Simulation summary

Compound & Space group & Case & Theory & Result & lab value \\
\hline
C15 HfFe2 & - & - & r²SCAN & ΔEf -0.3 eV atom⁻¹ & - \\
rhombohedral NaSn2Sb2 & R-3m & - & PBEsol with the coupling to phonons & Sommerfeld constant γ 13.28 mJ/(mol K²) & - \\
MoBeGa2 & I4/mmm & - & linear response in r²SCAN & total EPC strength 0.05 & - \\
W3Mn3C & P4/mmm & - & r²SCAN & calculated VBM–CBM gap 0.0 eV & - \\
TaOIBr & C2/m & temperature: 300 & Boltzmann equation in PET-MAD, on a structure that the potential relaxed and DFT didn't & MLIP-BTE ⟨κ_lat⟩ at room temperature 10.72 W/(m·K); isotopically pure mean κL at room temperature (MLIP, BTE) 10.75 W/(m·K); MLIP-BTE average phonon linewidth normalized by frequency at room temperature 1.7 %; κC/(κP + κC) at room temperature (phonon BTE, ML potential) 1 %; τ_4ph⁻¹/τ_tot⁻¹ for heat-carrying phonons at room temperature (machine-learned potential, Boltzmann equation) 11 %; MLIP-BTE mean free path Λ50 at 50% thermal conductivity accumulation at room temperature 37.2 nm & - \\
orthorhombic PtSiS & Pbca & - & GW (G0W0 from r²SCAN) & calculated VBM–CBM gap 1.8 eV & - \\
beta-silicon nitride & - & temperature: 300, bands: hse06, carriers: electrons, doping: 19 & strained cells' levels (r²SCAN, without spin-orbit coupling) & electron deformation potential 9.9 eV & - \\
C15 TiFe2 & Fd-3m & - & r²SCAN & maximum local moment m_max 2.49 μ_B; saturation magnetisation μ_0M_s 0.99 T; magnitude of the spin polarisation of the Fermi-level density of states 6 % & TiFe2 (P63/mmc): ordered moment 1.4 μB (for Fe, the largest, on the 6h site, at 4 K) \\